W2RuN in P-6m2, hexagonal by r2SCAN+rVV10 → calculated VBM–CBM gap 0.0 eV
Mo2SiGe in Cmmm, on the lattice of Ti2SiGe by r2SCAN → calculated VBM–CBM gap 0.0 eV
monoclinic aluminum niobate, under uniaxial strain of +3% in the [010] direction by PBE0+SOC → calculated VBM–CBM gap 5.8 eV
CdPb2SnTe4 in P2/m, monoclinic by TPSS → calculated VBM–CBM gap 0.0 eV
In2Ga4AlSb7 in Imm2, orthorhombic by HISS → calculated VBM–CBM gap 1.0 eV
TaNS in R-3m, rhombohedral by HSE06+D3(BJ) → calculated VBM–CBM gap 1.5 eV
BePbPAs in I2_12_12_1, orthorhombic by r2SCAN (remark: doubtful: the gap is so narrow that the bands may be crossed or inverted) → calculated VBM–CBM gap 0.1 eV
NbPd3Zn2 in P4/mmm, tetragonal by r2SCAN+D3(BJ) → calculated VBM–CBM gap 0.0 eV
TiCuB in Cmcm, orthorhombic, (001)-plane biaxial strain: -2.25%, cell clamped out of plane by PBEsol → calculated VBM–CBM gap 0.0 eV
WGeSi in C2/m, monoclinic by HISS → calculated VBM–CBM gap 0.0 eV
NiAgBi2 in P-3m1, trigonal by HSE06 → calculated VBM–CBM gap 0.0 eV
MgZnSi2Sb3P in P1 by HSE06 → calculated VBM–CBM gap 1.3 eV
4H-silicon carbide, (0001) in-plane biaxial strain of -1.2% by SCAN+rVV10 → calculated VBM–CBM gap 2.5 eV [measured: unstrained SiC (4H, P63mc): band gap 3.2 eV (scanning tunnelling spectroscopy)]
MgAl2SnO6 in P-3m1, trigonal by DD-RSH-CAM+SOC → calculated VBM–CBM gap 3.2 eV
MgPb4SeTe4 in Imm2, orthorhombic, in the MgHg4SeTe4 lattice by HISS → calculated VBM–CBM gap 0.0 eV
ZrVI6 in P-31m, trigonal, P = 8 GPa by HSE06+D3(BJ) (remark: not the ground state) → calculated VBM–CBM gap 0.8 eV
Cd6ZnS7 in R3m, rhombohedral by GW (G₀W₀@r2SCAN) → calculated VBM–CBM gap 2.2 eV
kesterite Ag2ZnGeS4 by r2SCAN → calculated VBM–CBM gap 1.5 eV [measured: Ag2ZnGeS4 (phase not stated): band gap 2.5 eV (powder)]
potassium tantalate in Pm-3m, cubic, under uniaxial strain of +2% in the [111] direction by DD-r2SCANH → calculated VBM–CBM gap 4.1 eV [measured: KTaO3 (Pm-3m): band gap 3.5 eV (n-type)]
Sc3RuAg2 in P4/mmm, tetragonal by SCAN → calculated VBM–CBM gap 0.0 eV
Zn4AlGa3P4O4 in P1, triclinic by r2SCAN0 → calculated VBM–CBM gap 3.0 eV
LiNaCl2 in I-42d, tetragonal by HSE06 → calculated VBM–CBM gap 6.6 eV
BeZn3Te3S in Cm, monoclinic by B3LYP → calculated VBM–CBM gap 2.8 eV
Li2SrCaBi2 in P-3m1, on the lattice of Li2SrCaSb2 by HSE06 → calculated VBM–CBM gap 0.8 eV